DFT results

At the r²SCAN level, molybdenum mononitride (MoN) in #194 (+0.8% uniaxial strain along [0001]) shows a computed E_gap of 0.00 eV. When unstrained MoN (P63mc) is measured, the band gap is 0 eV (a metal, no gap).
According to PBE, MoP in P-6m2 has a V/N of 14.5 Å3/atom. Experiment gives it a volume of 14.35 Å³/atom (diffraction).
At the GW (G0W0 from PBE) level, cubic SrTiO3 in Pm-3m (-1.5% uniaxial strain along [111]) shows a computed smallest valence-to-conduction band gap at the same k-point of 3.468 eV. In the lab, unstrained SrTiO3 (Pm-3m) shows a smallest direct gap of 3.74 eV (photoelectrolysis quantum efficiency).
At the r²SCAN level, TaNbAs2 in #44 (+2.4% biaxial strain in the (100) plane, other dimensions held) shows an average nearest-neighbor distance of 2.661 Å, a d_min(As–first shell) of 2.658 Å and a longest center-to-vertex distance in the As coordination polyhedron of 2.665 Å.
At the rev-vdW-DF2 level, SnGeSeTe in #31 (+1.5% biaxial strain in the (010) plane) shows an electron band mass of 0.23 m₀.
According to PBE, cesium scandium molybdate (CsScMo2O8) in #164 (+1% uniaxial strain along [1-100]) (remark: doubtful) has an orientationally averaged effective hole mass (harmonic average) of 3.573 m₀.
At the PBEsol level, Sc2In in P63/mmc (+1% biaxial strain in the (11-20) plane) shows a density of states within about 0.2 eV of the Fermi energy of 1.376 states/eV per atom, an energy relative to the unstrained structure of 1.775 meV atom⁻¹ and an average in-plane stress (σ_xx + σ_yy)/2 (tensile > 0) of 1.257 GPa.
At the PBE level, Hf2Zr3VN6 in #156 shows a V/N of 11.4 Å3/atom.
According to Stillinger-Weber (force field), Cd3HgSe2Te2 in #25 (-1% biaxial strain in the (001) plane) has an energy relative to the unstrained structure of 1.319 meV atom⁻¹ and an average in-plane stress (σ_xx + σ_yy)/2 (tensile > 0) of -0.688 GPa.
According to PET-OMat-S (machine-learned potential), CrCoO3 in #161 (remark: not the ground state; without LO-TO splitting) has a top zone-centre optical mode of 626 1/cm.
According to SCAN, hcp scandium has a V/N of 25.0 Å3/atom. As measured, it has a volume of 24.81 Å³/atom (diffraction).
At the PBE+D3(BJ) level, CdCl2-type nickel(II) chloride (-4.5% biaxial strain in the (0001) plane) shows a net magnetic moment μ of 0.67 μB per atom.
According to PBE, Mn3Ni3Cd2C2 in #99 has a net magnetic moment μ of 0.63 μB per atom.
According to LDA, zirconium mononitride (ZrN) in #194 (-0.75% uniaxial strain along [11-20]) has a unit cell dimension a of 3.146 Å, a unit-cell parameter c of 5.421 Å, a volumetric mass density of 7.556 g/cc, an average nearest-neighbor distance of 2.259 Å, a d_min(Zr–first shell) of 2.259 Å and a longest center-to-vertex distance in the Zr coordination polyhedron of 2.270 Å. As measured, unstrained ZrN (phase not stated) has a density of 7.09 g/cm³ (cubic).
According to HSE06@PBE, chalcopyrite silver gallium telluride has a computed smallest valence-to-conduction band gap at the same k-point of 0.907 eV. In experiments on it, the band gap is 1.32 eV (chalcopyrite, 300 K).
At the PBEsol level, galena (lead(II) sulfide) in #225 (+1.2% uniaxial strain along [001]) shows an energy relative to the unstrained structure of 1.598 meV atom⁻¹ and a uniaxial normal stress (compression negative) of 1.619 GPa.
According to LDA, ZrHfSiGe in #25 (on the lattice of ZrVSiGe) has a density of states within about 0.2 eV of the Fermi energy of 0.325 states/eV per atom.
According to rigid-ion Morse (force field), Li8GeO6 in #185 has a C44 of 43.51 GPa, a Voigt-Reuss-Hill Poisson ratio ν_VRH of 0.329, a longitudinal sound velocity v_l (polycrystalline) of 7.855 km s⁻¹, a S-wave velocity of the polycrystalline material of 3.962 km s⁻¹ and a Debye temperature from elastic constants of 622.6 K.
According to PBEsol, RuNiAl4 in R-3m (+3% biaxial strain in the (10-10) plane, other dimensions held) has a density of states within about 0.2 eV of the Fermi energy of 0.560 states/eV per atom, an energy relative to the unstrained structure of 22.49 meV atom⁻¹ and an average in-plane stress (σ_xx + σ_yy)/2 (tensile > 0) of 7.297 GPa.
At the PBEsol level, Ca3MgF8 in #65 (-1% biaxial strain in the (010) plane) shows an energy relative to the unstrained structure of 1.684 meV atom⁻¹ and an average in-plane stress (σ_xx + σ_yy)/2 (tensile > 0) of -2.186 GPa.
According to PBEsol, PtPd3GeSi3 in #6 has an average distance from the Pd site to its 10 nearest neighbors of 2.670 Å.
At the PET-MAD-S 1.6 (machine-learned potential) level, PtPdF8 in #5 shows a V/N of 12.7 Å3/atom.
At the LDA level, Zr5CN4 in #12 (+3% biaxial strain in the (100) plane) shows a density of states within about 0.2 eV of the Fermi energy of 0.293 states/eV per atom.
At the SevenNet-0 (machine-learned potential) level, CsMgCl3 in R-3m shows a C44 of 7.76 GPa, a Voigt-Reuss-Hill Poisson ratio ν_VRH of 0.299, a longitudinal sound velocity v_l (polycrystalline) of 3.246 km s⁻¹, a S-wave velocity of the polycrystalline material of 1.737 km s⁻¹ and a Debye temperature from elastic constants of 188.4 K.
At the r²SCAN level, Cd2Hg3S3Se2 in #160 shows a volumetric mass density of 6.587 g/cc, an average nearest-neighbor distance of 2.586 Å, a unit cell dimension a of 4.253 Å, a unit-cell parameter c of 52.18 Å and an average distance from the Hg site to its 4 nearest neighbors of 2.615 Å.
At the PBEsol level, RhCuAl4 in #97 (remark: doubtful: the k-mesh, or the interpolation on it, may be too coarse) shows a density of states within about 0.2 eV of the Fermi energy of 0.375 states/eV per atom.
At the HSE06@PBE level, B2SbAs in #115 shows a computed smallest valence-to-conduction band gap at the same k-point of 1.442 eV.
At the GFN1-xTB (tight binding) level, GeSi4 in #160 shows a V/N of 22.4 Å3/atom.
At the PBE level, LiCdF3 in #221 shows a V/N of 17.2 Å3/atom.
At the LAK level, MgCuPCl in Pmm2 (+1.5% uniaxial strain along [100]) shows a density of states within about 0.2 eV of the Fermi energy of 0.233 states/eV per atom and a mean Fermi velocity ⟨v_F⟩ of 4.821 10⁵ m/s.
At the r²SCAN level, ferroelectric orthorhombic zirconium dioxide (+1.2% uniaxial strain along [100]) shows a longest center-to-vertex distance in the Zr coordination polyhedron of 2.294 Å and an average lateral strain of -0.270 %.
According to PBEsol, Sr2HfGeO6 in Fm-3m has a V/N of 12.2 Å3/atom.